How well do first-principles methods describe LiCaN (Pnma)?

Formation energy: calculated: r2SCAN+rVV10 -0.812 eV/atom; r2SCANh -0.762 eV/atom; HSE06 hybrid DFT -0.631 eV/atom; HSE06+D3 -0.81 eV/atom; r2SCAN meta-GGA -0.776 eV/atom; DFT (PBE) -0.646 eV/atom; optB86b-vdW -0.801 eV/atom; DFT (PBEsol) -0.746 eV/atom; MACE-MPA-0 (machine-learned potential) -0.688 eV/atom; the RPA on formation and cohesion (on r2SCAN's orbitals) -0.714 eV/atom; the RPA on formation and cohesion (on PBEsol's orbitals) -0.7 eV/atom | measured: -217 kJ/mol, or -0.749 eV/atom (formation enthalpy, powder, high-temperature oxide melt drop solution calorimetry)